Simulation summary

## face-centered cubic Rh, (311)-oriented surface, 4.6 Å thick
BLYP results
calculated band gap: 0.00 eV
lab value: bulk Rh (Fm-3m): band gap 0 eV (a metal, no gap)

## GaAlN2 (P4/mmm, No. 123), (110)-oriented surface, 6.2 Å thick
rSCAN results
calculated band gap: 0.93 eV

## GeSb2Se2Te2 (R3m, No. 160), 2D sheet, 1 layer thick
HSE06 results
calculated band gap: 0.78 eV

## tr6-CaGe2
PBEsol results
calculated band gap: 0.00 eV

## Ni3Fe (Pmmn, No. 59), (100)-oriented surface, 8.0 Å thick
PW91 results
calculated band gap: 0.00 eV

## Cd5Se2Te3 (Cm, No. 8), (010)-oriented surface, 9.1 Å thick
PBE results
calculated band gap: 1.33 eV
lab value: bulk CdSe0.4Te0.6 (alloy): band gap 1.32 eV (minimum of gap versus composition)

## HfSn3Se8 (P-3m1, No. 164), 2D sheet, 3 layers thick
r2SCAN+rVV10 results
calculated band gap: 0.53 eV

## WTeSe (C2/m, No. 12), 2D sheet, 2 layers thick
HSE06@PBE results
calculated band gap: 1.51 eV

## alpha-PbF2
PBE0@PBE results
calculated band gap: 6.26 eV
lab value: PbF2 (phase not stated): band gap 5.8 eV (300 K)

## MgHg2 (I4/mmm, No. 139)
PBE+D3(BJ) results
calculated band gap: 0.00 eV
lab value: band gap 0 eV (tI6 (MoSi2), a metal, no gap)

## Ge2Sb2Te5 (Cm, No. 8), (010)-oriented surface, 12.0 Å thick
HSE06 results
calculated band gap: 0.82 eV
lab value: bulk Ge2Sb2Te5 (alloy, P-3m1): optical gap 0.5 eV (optical absorption edge)

## Ga3Al3As2PSb3 (P31m), (10-10) surface, 6.3 Å film
HSE06@PBE results
calculated band gap: 0.94 eV

## SnGeSb2 (R3m), (11-20) surface, 9.7 Å film
LDA results
calculated band gap: 0.00 eV

## CdCoF4 (Cmmm, No. 65), (010)-oriented surface, 3.5 Å thick
PBEsol results
calculated band gap: 0.00 eV

## FeSi-type CoSi
r2SCAN0 results
calculated band gap: 0.00 eV

## ScBiSb2Se3Te3 (Pm, No. 6)
GW (G0W0 from PBE) results
calculated band gap: 1.21 eV